Computed values

| Formula | Symmetry | System | Theory | Shear modulus G [GPa] | Young's modulus E [GPa] | experiment |
|---|---|---|---|---|---|---|
| PdGa5 | I4/mcm | - | DFT-PBE | 34.2 | 88 | - |
| Mn2NiCuAs2 | P-4m2 | - | DFT-r2SCAN | 41.8 | 112 | - |
| Fe2VGa | Fm-3m | no spin | DFT-r2SCAN | 149 | 372 | - |
| intermetallic Pt$_{5}$Sn | P$\bar{3}$m1, trigonal | - | DFT-PBE | 52 | 144 | - |
| intermetallic Gd$_{2}$Ni$_{2}$In | Cmmm, orthorhombic | - | DFT-r2SCAN | 35 | 92 | - |
| gadolinium chromium oxide GdCrO$_{3}$ | Pnma, orthorhombic | - | DFT-PBE | 89.7 | 232 | - |
| titanium silicide Ti$_{5}$Si$_{3}$ | P6$_{3}$/mcm, hexagonal | - | DFT-r2SCAN | 102 | 249 | shear modulus 96 GPa (single crystal, Hill average of elastic constants measured by resonance), Young's modulus 235 GPa (polycrystal, nanoindentation at 50 mN) |
| europium aluminum germanide Eu$_{2}$AlGe$_{2}$ | P4/mbm, tetragonal | - | DFT-r2SCAN | 44.8 | 107 | - |